Computed values

compound	space group	theory	calculated band gap [eV]	experimental value
triclinic Sr4Sn11ReO16	P1	DFT-HSE06	1.63	-
cubic Mg6VO8	Fm-3m	r²SCANh	2.10	-
orthorhombic ordered Sb2Se1.5S1.5	Pmc21	DD-RSH-CAM with spin-orbit coupling	1.37	Sb2Se1.5S1.5 (alloy, Pnma): band gap = 1.33 eV (nanostructure, optical absorption)
trigonal Mg2SnF6	P-31m	DFT-HSE06	5.60	-